According to r²SCAN+rVV10, ordered Cd0.2Zn0.8Se (I-4, No. 82) has a formation enthalpy of -0.80 eV/atom. According to r²SCAN, CaSi2 (P63/mmc, No. 194) has a volume per atom of 20.9 A^3/atom. In the lab, CaSi2 (P-3m1) shows a volume of 22.25 Å³/atom (diffraction). At the r²SCAN+U level, CaNiP2O7 (P-1) shows a formation enthalpy of -2.60 eV/atom. At the GGA-PBEsol level, calcite-type ScBO3 shows an incompressibility of 172 GPa. Measurements on ScBO3 (R-3c) find a bulk modulus of 166 GPa (synchrotron powder XRD in a diamond anvil cell at room temperature). According to r²SCAN, the (01-12) facet of AlTiO3 (R-3, No. 148) has a specific surface energy of 1.48 J/m2. According to r²SCAN fit to orders, Monte Carlo, Ba4Ru3O10 (Cmce, No. 64) (transition: Néel) has a Néel point from a spin-model fit to magnetic orders of 91 K. In the lab, it shows a Néel temperature of 105 K (roughly). According to r²SCAN+rVV10, AgCuMgSiTe4 (Pc) has a formation enthalpy of -0.31 eV/atom. At the r²SCAN level, the (131) facet of BaTh2S4 (Cmcm, No. 63) shows a specific surface energy of 0.73 J/m2. At the r²SCAN level, Sn7Nb12O44 (P-1, No. 2) shows a formation enthalpy of -2.52 eV/atom. According to HSE, ordered In0.5Al0.5F2 (P4/mbm, No. 127) has a volume per atom of 14.2 A^3/atom. According to r²SCAN, the (0001) surface of CsSc3Th2S6 (P-3m1) has a specific surface energy of 0.36 J/m2. According to HSE, MgIn2Te4 (I-4, No. 82) has a theoretical direct band gap of 2.03 eV and a theoretical band gap in the presence of spin-orbit coupling of 1.72 eV. At the G0W0 from r²SCAN level, ordered CsGe0.5Si0.5 (C2/c, No. 15) shows a theoretical electronic energy gap Eg in the G0W0 approximation of 2.55 eV. According to r²SCAN+rVV10, MgPdAl6V8O32 (R3, No. 146) has an incompressibility of 62 GPa. At the r²SCAN level, ZrNbSi2SbSe (P4/nmm, No. 129) shows an average surface energy of the equilibrium crystal shape of 0.52 J/m2, a fraction of the Wulff shape covered by the predominant {hkl} family of 76 %, a flatness of the equilibrium crystal shape of 6.32, a crystal elongation from the Wulff construction of 1, a Wulff shape sphericity Ψ of 0.56 and a formation energy E_f of 5 nm NPs of -0.695 eV/atom. According to r²SCAN+rVV10, ordered Mg0.2Hg0.8Se0.1S0.9 (P-4m2, No. 115) has a volume per atom of 25.3 A^3/atom. At the r²SCAN level, Tl4ZrO4 (P-1, No. 2) shows a largest principal effective mass of holes of 5.87 m₀, a VB1–VB2 splitting at the VBM of 0.41 eV, a minimum energy spacing between the highest and second-highest valence bands near the band edge of 0.10 eV and an abs(Ev↑ − Ev↓) of 0.00 eV. According to r²SCAN, ScZr2B6 (R-3m) has a crystal density of 5.28 g/cm³, a cohesive energy of 6.86 eV/atom and a density of states at the Fermi level of 0.177 per eV per atom. At the r²SCAN level, the (110) surface of KBaRhMoO6 (F-43m) shows a work function φ of 5.18 eV. According to HSE, BaNdAlO4 (P212121, No. 19) (remark: 4f levels left out) has a theoretical E_gap of 5.86 eV. At the r²SCAN level, the (001) surface of Ca2RhNbO6 (P21/c) shows a specific surface energy of 1.44 J/m2. According to r²SCAN, MnReO5 (P-1, No. 2) has a crystal elongation from the Wulff construction of 1.42, a flatness of the equilibrium crystal shape of 1.79, a fraction of the Wulff shape covered by the predominant {hkl} family of 45 %, an average surface energy of the equilibrium crystal shape of 0.35 J/m2, a formation energy E_f of 5 nm NPs of -1.775 eV/atom and a Wulff shape sphericity Ψ of 0.78. According to HSE06, as a correction to r²SCAN+rVV10, the (011) facet of weberite-type La3TaO7 (against: InP) has an ionisation potential at the HSE06 level of 6.62 eV and an electron affinity χ calculated with HSE06 of 1.41 eV. According to r²SCAN+rVV10, the (101) surface of Er3CoI3 (P21/m) (no spin) has a specific surface energy of 0.28 J/m2.